We ran rev-vdW-DF2 on orthorhombic ordered PbS0.5Se0.5 (Amm2, #38) and found that its lattice constant a is 4.366 Å, its unit-cell parameter b is 4.208 Å, its c-axis length is 11.85 Å, its crystallographic density D_x is 8.016 g/cc and its mean nearest-neighbour (NN) spacing is 2.770 Å. We ran r²SCAN on smithsonite (ZnCO3) (R-3c) (+0.8% biaxial strain in the (0001) plane) and found that its calculated lowest direct bandgap is 5.341 eV. We ran r²SCAN on CuBiF4 (R-3m) (at 5 GPa) and found that its CBM effective mass is 1.09 m_e. We ran LDA on hexagonal NaNbSeS (P-6m2, #187) (under uniaxial strain of -1.5% in the [0001] direction) and found that its CBM effective mass is 0.52 m_e. When monoclinic ordered PbS0.25Se0.5Te0.25 (Pm, #6) is calculated with PBEsol, the CBM effective mass is 0.37 m_e. When orthorhombic ZnSnPAs (I212121, #24) is calculated with PBEsol, the frequency of the lowest Γ-point optical mode (negative values denote imaginary frequencies) is 68.26 cm⁻¹. When monoclinic ZrPt3Si3Ge (Pm, #6) is calculated with PW91 (remark: doubtful: it includes the strain energy of another functional's geometry), the heat of formation is -0.50 eV atom⁻¹. When hexagonal ZrMoN2 (P-6m2, #187) is calculated with r²SCAN, the V/N is 11.0 Å3/atom. We ran PBE on B2 RuV and found that its bulk modulus is 251 GPa. As measured, NiP2 (C2/c) has a volume of 14.59 Å³/atom (diffraction). We ran PBEsol on monoclinic NiP2 (C2/c) and found that its V/N is 14.2 Å3/atom. We ran PET-OMat-S (machine-learned potential) on cubic TiRh (Pm-3m, #221) (at the lattice parameters of TiCo) and found that its C11 is 243.4 GPa, its C12 is 335.6 GPa and its C44 is 87.19 GPa. When TaNb2C3 (P-3m1) (+2.4% uniaxial strain along [0001]) is calculated with PBE, the mean density of states in a window of roughly ±0.2 eV centred on E_F is 0.344 states/eV per atom, the energy difference ΔE with respect to the unstrained lattice is 8.787 meV per atom and the uniaxial stress (tension positive) is 10.41 GPa. When BaPbRu2O6 (P42/mcm) is calculated with SevenNet-l3i5 (machine-learned potential), the V/N is 13.1 Å3/atom. When rhombohedral ordered In0.75Al0.25P0.5As0.5 (R3m, #160) ([1-100] axis strained by +1.5%, remaining dimensions unchanged) is calculated with PBE, the energy difference ΔE with respect to the unstrained lattice is 1.907 meV per atom and the uniaxial stress (tension positive) is 1.542 GPa. When TiNbSiGe (Pmmm) is calculated with PBEsol, the V/N is 15.5 Å3/atom. When orthorhombic ordered Sn0.5Si0.5O2 (Cmmm, #65) (+2% biaxial strain parallel to (001)) is calculated with SCAN, the orientationally averaged effective hole mass (harmonic average) is 1.438 m_e. We ran PBEsol on cubic Ba2ZrSnO6 (Fm-3m, #225) and found that its frequency of the lowest Γ-point optical mode (negative values denote imaginary frequencies) is 45.14 cm⁻¹. We ran PBEsol on tetragonal BaHfS3 (P4mm, #99) and found that its CBM effective mass is 0.21 m_e. We ran PBE on rhombohedral NaScF4 (R-3m, #166) and found that its heat of formation is -3.52 eV atom⁻¹. We ran WC on Zr3VC4 (Pm-3m) (+1% biaxial strain in the (110) plane) and found that its calculated electronic band gap is 0.00 eV. In experiments on unstrained SiO2 (P42/mnm), the volume is 7.79 Å³/atom (diffraction). When stishovite (SiO2) (under uniaxial strain of +1.2% in the [110] direction) is calculated with non-SCC DFTB (tight binding), the V/N is 7.5 Å3/atom. When monoclinic W5Mo2C7 (Cm, #8) is calculated with r2SCAN+SOC (remark: doubtful: it includes the strain energy of another functional's geometry), the heat of formation is -0.21 eV atom⁻¹. When tetragonal FeCo3Ni3Ge (P4mm, #99) is calculated with PBE, the total magnetic moment per atom is 0.97 μ_B/atom. Experimentally, BP (F-43m) has a formation enthalpy of -115 kJ/mol (give or take 0.024, from β-rhombohedral boron and white phosphorus, at 298 K, by fluorine combustion calorimetry). When zinc-blende BP is calculated with rSCAN (remark: doubtful: it includes the strain energy of another functional's geometry), the heat of formation is -0.49 eV atom⁻¹. When a sheet of CdI2 (+1.5% biaxial strain in its plane) is calculated with PBEsol+D3 (remark: without LO-TO splitting), the highest optical phonon frequency at Γ is 158 cm⁻¹. When a sheet of BiInBr6 (both in-plane lattice constants changed by +1.2%) is calculated with PBEsol, the ionization energy is 7.12 eV. We ran HSE06 on a sheet of HfSnS4 and found that its calculated electronic band gap is 1.21 eV. We ran PW91 on orthorhombic TiW (Cmmm, #65) (remark: doubtful: it includes the strain energy of another functional's geometry) and found that its total-energy difference E − E_P4/mmm is -156.0 meV per atom. We ran mBJ on MgZn2O3 (Cmc21) (+3% biaxial strain in the (001) plane) and found that its orientationally averaged effective hole mass (harmonic average) is 1.408 m_e. We ran PBE on hexagonal NbCrSi (P-62m, #189) and found that its heat of formation is -0.51 eV atom⁻¹. When orthorhombic Pb3ZrSn2O9 (Pmm2, #25) is calculated with HSE06@PBE, the calculated electronic band gap is 3.11 eV. We ran PBEsol on hexagonal Sn3As4 (P63/m, #176) and found that its heat of formation is 0.18 eV atom⁻¹.